Simulation summary

| Crystal | Symmetry | Case | Theory | Result | experiment |
|---|---|---|---|---|---|
| rhombohedral AlTe | R3m | under 8 GPa pressure | HSE06+D3(BJ) | computed minimum vertical band gap 2.786 eV | - |
| Sr3CaO4 | Pm-3m | +0.5% uniaxial strain along [001] | DFT-HSE06 | computed minimum vertical band gap 4.827 eV; energy relative to the unstrained structure 0.144 meV per atom; tension-positive uniaxial stress 0.791 GPa | - |
| trigonal SSe$_7$Sn$_3$Zr | P3m1 | - | vdW-DF2 | computed minimum vertical band gap 0.481 eV | - |
| rhombohedral Ca$_2$GeI$_6$ | R$\bar{3}$m | same cell size and shape as Sr$_2$GeI$_6$ | DFT (LDA) | computed minimum vertical band gap 1.894 eV | - |
| CsYS2 | R-3m | - | vdW-DF2 | computed minimum vertical band gap 2.663 eV | - |
| orthorhombic Al$_3$PSb$_2$ | Imm2 | +3% equibiaxial strain in (001) | DD-r2SCANH | computed minimum vertical band gap 1.671 eV | - |
| SiSH2 | Cm | - | DSH | computed minimum vertical band gap 3.824 eV | - |
| tetragonal ordered BaSe$_{0.75}$Te$_{0.25}$ | I4/mmm | uniaxially strained by +1% along [110], zero transverse strain | DFT-HSE06 | computed minimum vertical band gap 2.654 eV | - |
| triclinic GaOPS$_3$ | P1 | uniaxially strained by +2.4% along [001], zero transverse strain | DD-r2SCANH | computed minimum vertical band gap 5.060 eV | - |
| alpha-PbO2-type H$_2$Mg | - | input cell of Pbcn symmetry | LMBJ | computed minimum vertical band gap 5.777 eV | - |
| trigonal ordered Mg$_{0.125}$Zn$_{0.875}$O | P3m1 | +1.5% equibiaxial strain in (0001) | DFT-PBEsol | computed minimum vertical band gap 1.002 eV | - |
| trigonal ordered Mg$_{0.25}$Zn$_{0.75}$Te | P3m1 | - | DFT-r2SCAN | computed minimum vertical band gap 1.841 eV | Mg0.25Zn0.75Te (alloy, F-43m): band gap 2.4 eV (UV-vis-NIR transmittance) |
| orthorhombic AlH$_2$K | Cmcm | - | DFT-PBEsol | computed minimum vertical band gap 1.185 eV | - |
| rock-salt InN | Fm-3m | - | DFT-HSE06 | computed minimum vertical band gap 1.938 eV | InN (P63mc): band gap 0.67 eV (direct) |
| RbLi2AsBr6 | R-3 | - | r2SCAN0 | computed minimum vertical band gap 4.887 eV | - |
| tetragonal B$_2$NP | P$\bar{4}$m2 | uniaxially strained by +2% along [001], zero transverse strain | DFT-HSE06 | computed minimum vertical band gap 1.534 eV | - |